Task: estimate the PET-OMAD-S+D3(BJ) (machine-learned potential) result for orthorhombic Mg2CdZnO4 (magnesium cadmium zinc oxide) [Amm2].
Answer: Hill-averaged shear modulus G_H 33.35 GPa, Young's modulus (Voigt–Reuss–Hill average) 91.74 GPa, Poisson's ratio ν_H in the Hill approximation 0.375, polycrystalline longitudinal sound velocity 5.919 km/s, polycrystalline transverse sound velocity 2.644 km/s and θ_D from the mean sound velocity 381.3 K

Q: What does DFT-PBEsol give for orthorhombic tellurium(IV) oxide [Fdd2] (remark: doubtful: it relaxed to a cell whose proportions differ from the given one's by over 8%)?
A: The Hill-averaged shear modulus G_H is 20.00 GPa, the Young's modulus (Voigt–Reuss–Hill average) is 50.85 GPa, the Poisson's ratio ν_H in the Hill approximation is 0.271, the polycrystalline longitudinal sound velocity is 3.333 km/s and the polycrystalline transverse sound velocity is 1.867 km/s.
Experiment gives TeO2 (P41212) a Young's modulus of 45 GPa and a transverse speed of sound of 0.617 km/s (slow shear wave). Experiment gives TeO2 (amorphous) a shear modulus of 20.6 GPa (298 K, ultrasonic). Experiment gives TeO2 (tetragonal, P41212) a Poisson's ratio of 0.314 (298 K, Hill average from single-crystal constants, ultrasonic pulse) and a longitudinal speed of sound of 3.472 km/s (293 K, Hill average from single-crystal constants, ultrasonic pulse).

Q: What does PET-MAD-S 1.6 (machine-learned potential) give for tetragonal Ba2Ca2SbTe2Cl [I4/mmm]?
A: The Hill-averaged shear modulus G_H is 18.53 GPa, the Young's modulus (Voigt–Reuss–Hill average) is 46.12 GPa, the elastic stiffness constant C11 is 77.64 GPa, the elastic stiffness constant C12 is 13.11 GPa, the elastic stiffness constant C13 is 10.00 GPa and the elastic stiffness constant C33 is 54.14 GPa.

Q: What does PET-OMAD-S+D3(BJ) (machine-learned potential) give for rhombohedral Ag2InGaO4 (silver indium gallium oxide) [R-3m] ((1+1) SL)?
A: The Hill-averaged shear modulus G_H is 32.11 GPa, the Young's modulus (Voigt–Reuss–Hill average) is 89.42 GPa, the elastic stiffness constant C11 is 188.9 GPa, the elastic stiffness constant C12 is 86.88 GPa, the elastic stiffness constant C13 is 92.00 GPa and the elastic stiffness constant C33 is 387.0 GPa.

Task: estimate the r²SCAN+rVV10 result for trigonal Ge3S2Se4 [P3m1].
Answer: Hill-averaged shear modulus G_H 22.03 GPa, Young's modulus (Voigt–Reuss–Hill average) 55.51 GPa, elastic stiffness constant C11 136.7 GPa, elastic stiffness constant C12 46.49 GPa, elastic stiffness constant C13 12.01 GPa and elastic stiffness constant C33 31.25 GPa

Q: What does PET-OMAD-S (machine-learned potential) give for tetragonal LaZn4Ag2 intermetallic [I4/mmm]?
A: The Hill-averaged shear modulus G_H is 29.24 GPa, the Young's modulus (Voigt–Reuss–Hill average) is 78.52 GPa, the elastic stiffness constant C11 is 141.2 GPa, the elastic stiffness constant C12 is 58.95 GPa, the elastic stiffness constant C13 is 44.87 GPa and the elastic stiffness constant C33 is 170.4 GPa.

Q: What does PET-MAD-S 1.6 (machine-learned potential) give for rhombohedral Pb4MgS5 (lead magnesium sulfide) [R-3m]?
A: The Hill-averaged shear modulus G_H is 27.34 GPa, the Young's modulus (Voigt–Reuss–Hill average) is 71.09 GPa, the elastic stiffness constant C11 is 86.38 GPa, the elastic stiffness constant C12 is 40.08 GPa, the elastic stiffness constant C13 is 47.16 GPa and the elastic stiffness constant C33 is 94.33 GPa.

Task: estimate the PET-OMAD-S (machine-learned potential) result for calcite-type magnesium carbonate (under 15 GPa).
Answer: Hill-averaged shear modulus G_H 89.14 GPa, Young's modulus (Voigt–Reuss–Hill average) 229.4 GPa, elastic stiffness constant C11 368.1 GPa, elastic stiffness constant C12 122.5 GPa, elastic stiffness constant C13 115.3 GPa and elastic stiffness constant C33 220.8 GPa
Experimentally, MgCO3 (R-3c) at ambient pressure has a C12 of 82.9 GPa (Brillouin spectroscopy). Experimentally, MgCO3 (magnesite, R-3c) at ambient pressure has a shear modulus of 68 GPa, a Young's modulus of 169.7 GPa, a C11 of 259 GPa (298 K), a C13 of 58.8 GPa and a C33 of 156 GPa (298 K).

Q: What does DFT-r2SCAN give for ZrTe2 [P21/m]?
A: The Hill-averaged shear modulus G_H is 24.12 GPa, the Young's modulus (Voigt–Reuss–Hill average) is 62.46 GPa, the Poisson's ratio ν_H in the Hill approximation is 0.294, the polycrystalline longitudinal sound velocity is 3.585 km/s and the polycrystalline transverse sound velocity is 1.935 km/s.

Task: estimate the PET-OMat-S+D3(BJ) (machine-learned potential) result for Na4Ag2Br5Cl [Cmmm].
Answer: Hill-averaged shear modulus G_H 13.03 GPa, Young's modulus (Voigt–Reuss–Hill average) 33.99 GPa, maximum phonon frequency at Γ (simulation cell) 200.7 cm-1, energy of mixing ΔE_mix (reference states: Na2AgCl3 and Na2AgBr3, both in space group I4/mmm) 9.797 meV/atom, Poisson's ratio ν_H in the Hill approximation 0.305 and polycrystalline longitudinal sound velocity 3.310 km/s

Task: estimate the PET-OMat-S (machine-learned potential) result for Ca2CdWO6 [R3].
Answer: Hill-averaged shear modulus G_H 40.41 GPa, Young's modulus (Voigt–Reuss–Hill average) 107.6 GPa, elastic stiffness constant C11 195.6 GPa, elastic stiffness constant C12 103.6 GPa, elastic stiffness constant C13 66.63 GPa and elastic stiffness constant C33 129.2 GPa

Q: What does PET-OMAD-S (machine-learned potential) give for monoclinic SnSi3 (tin silicide) [P2/m]?
A: The Hill-averaged shear modulus G_H is 35.27 GPa, the Young's modulus (Voigt–Reuss–Hill average) is 90.59 GPa, the Poisson's ratio ν_H in the Hill approximation is 0.284, the H_V (empirical estimate) is 5.327 GPa, the polycrystalline longitudinal sound velocity is 5.676 km/s and the polycrystalline transverse sound velocity is 3.117 km/s.

Task: estimate the Stillinger-Weber (force field) result for rhombohedral Hg2Zn3S2Te3 [R3m].
Answer: Hill-averaged shear modulus G_H 22.93 GPa, Young's modulus (Voigt–Reuss–Hill average) 61.63 GPa, elastic stiffness constant C11 101.0 GPa, elastic stiffness constant C12 53.16 GPa, elastic stiffness constant C13 46.20 GPa and elastic stiffness constant C33 99.53 GPa

Q: What does MACE-MPA-0 (machine-learned potential) give for monoclinic SnTaSbO6 [C2]?
A: The Hill-averaged shear modulus G_H is 61.67 GPa, the Young's modulus (Voigt–Reuss–Hill average) is 152.6 GPa, the maximum phonon frequency at Γ (simulation cell) is 819.4 cm-1, the energy of mixing ΔE_mix (reference states: SnSb2O6 and SnTa2O6, both in space group C2/c) is -6.335 meV/atom, the Poisson's ratio ν_H in the Hill approximation is 0.237 and the polycrystalline longitudinal sound velocity is 5.039 km/s.

Task: estimate the MACE-MPA-0 (machine-learned potential) result for tetragonal MoRu2Ni intermetallic [P4/mmm].
Answer: Hill-averaged shear modulus G_H 127.9 GPa, Young's modulus (Voigt–Reuss–Hill average) 334.3 GPa, elastic stiffness constant C11 434.0 GPa, elastic stiffness constant C12 209.6 GPa, elastic stiffness constant C13 233.3 GPa and elastic stiffness constant C33 376.4 GPa

Q: What does DFT-PBEsol give for cubic titanium(IV) selenide [Fd-3m]?
A: The Hill-averaged shear modulus G_H is 24.70 GPa, the Young's modulus (Voigt–Reuss–Hill average) is 63.35 GPa, the elastic stiffness constant C11 is 72.86 GPa, the elastic stiffness constant C12 is 36.43 GPa, the elastic stiffness constant C44 is 30.28 GPa and the Poisson's ratio ν_H in the Hill approximation is 0.283.

Q: What does DFT-PBEsol give for In2PSb [Pmc21]?
A: The Hill-averaged shear modulus G_H is 24.41 GPa, the Young's modulus (Voigt–Reuss–Hill average) is 63.40 GPa, the Poisson's ratio ν_H in the Hill approximation is 0.299, the H_V (empirical estimate) is 3.685 GPa, the polycrystalline longitudinal sound velocity is 3.990 km/s and the polycrystalline transverse sound velocity is 2.137 km/s.

Q: What does PET-OMat-S (machine-learned potential) give for tetragonal MoPdZn2 intermetallic [P4/mmm]?
A: The Hill-averaged shear modulus G_H is 55.82 GPa, the Young's modulus (Voigt–Reuss–Hill average) is 149.0 GPa, the elastic stiffness constant C11 is 264.9 GPa, the elastic stiffness constant C12 is 87.03 GPa, the elastic stiffness constant C13 is 119.4 GPa and the elastic stiffness constant C33 is 181.9 GPa.

Task: estimate the DFT-PBEsol result for tetragonal CuAgZnSiTe4 [I-4].
Answer: Hill-averaged shear modulus G_H 21.16 GPa, Young's modulus (Voigt–Reuss–Hill average) 56.20 GPa, maximum phonon frequency at Γ (simulation cell) 337.4 cm-1, energy of mixing ΔE_mix (reference states: Cu2ZnSiTe4 and Ag2ZnSiTe4, both in space group I-42m) 2.636 meV/atom, Poisson's ratio ν_H in the Hill approximation 0.328 and polycrystalline longitudinal sound velocity 3.758 km/s

Task: estimate the DFT-PBEsol result for orthorhombic AgCd2GaO4 (silver cadmium gallium oxide) [Pmn21].
Answer: Hill-averaged shear modulus G_H 16.59 GPa, Young's modulus (Voigt–Reuss–Hill average) 47.15 GPa, Poisson's ratio ν_H in the Hill approximation 0.421, polycrystalline longitudinal sound velocity 4.298 km/s, polycrystalline transverse sound velocity 1.589 km/s and θ_D from the mean sound velocity 219.1 K

Q: What does PET-MAD-S 1.6 (machine-learned potential) give for Ra2Cu4AsP3 [Amm2]?
A: The Hill-averaged shear modulus G_H is 18.85 GPa, the Young's modulus (Voigt–Reuss–Hill average) is 50.76 GPa, the Poisson's ratio ν_H in the Hill approximation is 0.346, the polycrystalline longitudinal sound velocity is 3.403 km/s, the polycrystalline transverse sound velocity is 1.649 km/s and the θ_D from the mean sound velocity is 200.2 K.

Q: What does DFT-PBEsol give for orthorhombic Cu2SiS2Se [Imm2]?
A: The Hill-averaged shear modulus G_H is 35.65 GPa, the Young's modulus (Voigt–Reuss–Hill average) is 94.09 GPa, the Poisson's ratio ν_H in the Hill approximation is 0.320, the polycrystalline longitudinal sound velocity is 5.436 km/s and the polycrystalline transverse sound velocity is 2.798 km/s.

Task: estimate the PET-OMAD-S (machine-learned potential) result for orthorhombic anhydrous magnesium sulfate [Pmn21].
Answer: Hill-averaged shear modulus G_H 45.84 GPa, Young's modulus (Voigt–Reuss–Hill average) 114.7 GPa, ΔE (vs. Cmcm phase) 29.62 meV/atom, Poisson's ratio ν_H in the Hill approximation 0.251, polycrystalline longitudinal sound velocity 6.671 km/s and polycrystalline transverse sound velocity 3.848 km/s

Q: What does MACE-MPA-0 (machine-learned potential) give for rhombohedral Mg3Cu2Se5 (magnesium copper selenide) [R-3m]?
A: The Hill-averaged shear modulus G_H is 17.10 GPa, the Young's modulus (Voigt–Reuss–Hill average) is 47.26 GPa, the elastic stiffness constant C11 is 95.19 GPa, the elastic stiffness constant C12 is 59.57 GPa, the elastic stiffness constant C13 is 48.13 GPa and the elastic stiffness constant C33 is 100.8 GPa.

Task: estimate the PET-OMat-S (machine-learned potential) result for rhombohedral Ru2NiCu intermetallic [R-3m].
Answer: Hill-averaged shear modulus G_H 103.6 GPa, Young's modulus (Voigt–Reuss–Hill average) 268.4 GPa, elastic stiffness constant C11 392.4 GPa, elastic stiffness constant C12 156.1 GPa, elastic stiffness constant C13 126.5 GPa and elastic stiffness constant C33 368.2 GPa

Task: estimate the rigid-ion Morse (force field) result for orthorhombic SrMg2Ti2O7 (strontium magnesium titanium oxide) [Imm2] (remark: doubtful).
Answer: Hill-averaged shear modulus G_H 77.38 GPa, Young's modulus (Voigt–Reuss–Hill average) 200.8 GPa, Poisson's ratio ν_H in the Hill approximation 0.298, polycrystalline longitudinal sound velocity 7.950 km/s, polycrystalline transverse sound velocity 4.267 km/s and θ_D from the mean sound velocity 634.0 K

Task: estimate the MACE-MPA-0 (machine-learned potential) result for cubic MgRhNiIn intermetallic [F-43m].
Answer: Hill-averaged shear modulus G_H 41.93 GPa, Young's modulus (Voigt–Reuss–Hill average) 112.5 GPa, elastic stiffness constant C11 140.0 GPa, elastic stiffness constant C12 107.0 GPa, elastic stiffness constant C44 76.82 GPa and Poisson's ratio ν_H in the Hill approximation 0.341

Task: estimate the MACE-MPA-0 (machine-learned potential) result for stannite Ag2CdGeSe4.
Answer: Hill-averaged shear modulus G_H 12.14 GPa, Young's modulus (Voigt–Reuss–Hill average) 33.26 GPa, elastic stiffness constant C11 51.71 GPa, elastic stiffness constant C12 37.82 GPa, elastic stiffness constant C13 37.25 GPa and elastic stiffness constant C33 54.44 GPa

Q: What does SevenNet-l3i5+D3(BJ) (machine-learned potential) give for orthorhombic CsRbLi4BiSb [Pmm2] (remark: doubtful: it relaxed to a cell whose proportions differ from the given one's by over 8%)?
A: The Hill-averaged shear modulus G_H is 8.77 GPa, the Young's modulus (Voigt–Reuss–Hill average) is 22.62 GPa, the maximum phonon frequency at Γ (simulation cell) is 341.6 cm-1, the Poisson's ratio ν_H in the Hill approximation is 0.290, the polycrystalline longitudinal sound velocity is 2.724 km/s and the polycrystalline transverse sound velocity is 1.481 km/s.

Q: What does PET-OMAD-S (machine-learned potential) give for rhombohedral In3Ga2B2As7 [R3m]?
A: The Hill-averaged shear modulus G_H is 31.19 GPa, the Young's modulus (Voigt–Reuss–Hill average) is 80.91 GPa, the elastic stiffness constant C11 is 101.4 GPa, the elastic stiffness constant C12 is 46.15 GPa, the elastic stiffness constant C13 is 38.68 GPa and the elastic stiffness constant C33 is 154.9 GPa.

Q: What does DFT-PBEsol give for monoclinic InGa2SbAs2 [Cm]?
A: The Hill-averaged shear modulus G_H is 32.47 GPa, the Young's modulus (Voigt–Reuss–Hill average) is 82.04 GPa, the Poisson's ratio ν_H in the Hill approximation is 0.263, the H_V (empirical estimate) is 4.903 GPa, the polycrystalline longitudinal sound velocity is 4.279 km/s and the polycrystalline transverse sound velocity is 2.425 km/s.

Task: estimate the PET-OMat-S (machine-learned potential) result for orthorhombic Hg2Mg2STe2Se [Amm2].
Answer: Hill-averaged shear modulus G_H 13.66 GPa, Young's modulus (Voigt–Reuss–Hill average) 36.70 GPa, Poisson's ratio ν_H in the Hill approximation 0.344, polycrystalline longitudinal sound velocity 3.240 km/s, polycrystalline transverse sound velocity 1.581 km/s and θ_D from the mean sound velocity 168.3 K